Calculated properties

Compound & Space group & Case & observed & Functional & Result \\
\hline
layered Li$_{2}$MnO$_{3}$ & C2/m & - & optical gap 2.03 eV (roughly, at an unstated temperature, from the optical absorption edge) & DFT-LDA & calculated maximum bandgap in the neighbourhood of the Fermi energy 1.588 eV; calculated E$_{LUMO}$ − E$_{HOMO}$ 1.588 eV \\
rhombohedral scandium orthoaluminate & R3c & neutral O vacancy (V$_{O}$), 70-atom host supercell, chemical potentials taken from the elemental phases & - & r2SCAN meta-GGA & energy of formation 7.07 eV \\